DFT results

When a sheet of TiBr3 (space group R-3) (2 layers) is calculated with PBE+D3(BJ), the vacuum work function is 4.96 eV. We ran PBEsol0 on ordered In<sub>0.5</sub>Al<sub>1.5</sub>O<sub>3</sub> (space group R3, No. 146) and found that its calculated maximum bandgap in the neighbourhood of the Fermi energy is 5.897 eV and its calculated ε(lowest unoccupied) − ε(highest occupied) is 5.897 eV. Experimentally, InP (F-43m) has a shear modulus of 33 GPa, a Young's modulus of 92 GPa (zincblende, single crystal, 300 K, any direction within (111) plane, derived from measured elastic constants, ultrasound velocity), a C11 of 102.2 GPa (single crystal, 298 K), a C12 of 56.1 GPa (298 K), a C44 of 46 GPa and a Poisson's ratio of 0.36. We ran GFN1-xTB (tight binding) on zinc-blende InP (space group F-43m, No. 216) and found that its isotropic shear modulus μ (Hill approximation) is 24.67 GPa, its Hill-averaged Young's modulus is 66.03 GPa, its elastic stiffness c11 is 90.28 GPa, its elastic stiffness c12 is 56.98 GPa, its elastic stiffness c44 is 32.11 GPa and its Hill-averaged Poisson ratio is 0.338. We ran MACE-MPA-0 (machine-learned potential) on Al<sub>3</sub>NP<sub>2</sub> (space group Pm, No. 6) and found that its enthalpy of formation is -0.74 eV/atom. When TaMoS<sub>3</sub>Te (space group P3m1, No. 156) is calculated with PBE+D3(BJ), the a-axis length is 3.313 Å and the length of lattice vector c is 12.33 Å. When Sb substituting for Se in MnSe (space group R-3m) (1 in 14) is calculated with DFT-PBEsol (remark: doubtful), the M<sub>tot</sub> per cell is 0.002 μ_B and the largest atomic spin magnetic moment is 3.957 μ_B. We ran PET-OMat-S+D3(BJ) (machine-learned potential) on Cd3HgSeTe3 (space group Cm) and found that its enthalpy of formation is -0.32 eV/atom. In experiments on bulk AgCl (Fm-3m), the smallest direct gap is 5.15 eV. When rock-salt AgCl(110) (slab thickness = 9.6 Å) is calculated with DFT-HSE06, the calculated minimum direct band gap is 2.491 eV. We ran DFT-PBEsol on Au<sub>2</sub>CoSn (space group P4mm, No. 99) (remark: doubtful: the average over energy may be far from the value at the Fermi level itself, and can even change the other way) and found that its density of states within about 0.4 eV of the Fermi energy is 0.756 states/eV per atom. When Sn2Pb2Si4C5Ge3 (space group Pm) is calculated with DFT-PBEsol, the enthalpy of formation is 0.59 eV/atom. We ran DFT-r2SCAN on ordered TlCl<sub>0.5</sub>Br<sub>0.5</sub>(11-20) (space group R-3m, No. 166) (slab thickness = 9.1 Å) and found that its EA is 2.40 eV. When TaZrCN (space group P3m1, No. 156) is calculated with DFT-PBEsol, the density of states within about 0.4 eV of the Fermi energy is 0.611 states/eV per atom. When InGa<sub>2</sub>Al<sub>3</sub>Sb<sub>6</sub>(100) (space group C2, No. 5) (slab thickness = 20.0 Å) is calculated with DFT (LDA), the ionization potential (IP) is 4.82 eV. As measured, Fe (Im-3m) has a mean surface energy of 2.1 J/m² (generally measured just below the melting point). We ran DFT (LDA) on Fe(001) (space group Fm-3m, No. 225) (slab thickness = 3.4 Å) (remark: doubtful: it includes the strain energy of another functional's geometry) and found that its surface formation energy is 3.56 J/m2. We ran revPBE on an As<sub>Si</sub> center (site 2 of 2) in R8 Si (1-in-32 replacement) (remark: doubtful: it includes the strain energy of another functional's geometry) and found that its ΔE<sub>sub</sub> is 0.51 eV. When an atomically thin sheet of Sb<sub>2</sub>Se<sub>3</sub> (space group Pnma, No. 62) (1-layer-thick film) is calculated with DFT (LDA), the cleavage energy is 0.37 J/m2. We ran DFT-PBEsol on Sn substituting for In (site 1 of 2) in In2GaSb3 (space group P3m1) (1 in 8) and found that its a-axis length is 4.530 Å, its length of lattice vector c is 11.15 Å, its ⟨d<sub>NN</sub>⟩ (dopant site, 4-fold coordination) is 2.850 Å and its volume change per atom is 1.169 %. We ran DFT-PBEsol on SnAl<sub>2</sub> (space group P6<sub>2</sub>22, No. 180) and found that its density of states within about 0.2 eV of the Fermi energy is 0.462 states/eV per atom. When ordered Cd<sub>0.5</sub>Hg<sub>0.5</sub>Te (space group P-4m2, No. 115) is calculated with SevenNet-l3i5+D3(BJ) (machine-learned potential), the volume per atom is 35.0 Å³ per atom. We ran SevenNet-l3i5 (machine-learned potential) on half-Heusler YNiSb and found that its K<sub>0</sub> is 102 GPa. When a Si<sub>N</sub> center in Li<sub>3</sub>BN<sub>2</sub> (space group I4<sub>1</sub>/amd, No. 141) (1-in-8 replacement) is calculated with PBE0 (remark: doubtful), the calculated maximum bandgap in the neighbourhood of the Fermi energy is 1.445 eV, the M<sub>tot</sub> per cell is 0.000 μ_B and the largest atomic spin magnetic moment is 0.001 μ_B. When Pb<sub>2</sub>CGe (space group R3m, No. 160) is calculated with DFT-PBEsol, the volume per atom is 21.2 Å³ per atom. We ran DFT-PBEsol on a Bi<sub>Ge</sub> center (next to 1 Ge and 3 Sn) in ordered Sn<sub>0.25</sub>Ge<sub>0.75</sub> (space group P3m1, No. 156) (1-in-27 replacement) and found that its a-axis length is 4.190 Å, its length of lattice vector c is 6.903 Å, its ⟨d<sub>NN</sub>⟩ (dopant site, 4-fold coordination) is 2.816 Å and its volume change per atom is 2.217 %. We ran DFT (LDA) on ordered Ga<sub>0.5</sub>Al<sub>0.5</sub>Sb(11-20) (space group R3m, No. 160) (slab thickness = 4.3 Å) (remark: doubtful: it includes the strain energy of another functional's geometry) and found that its surface formation energy is 0.57 J/m2.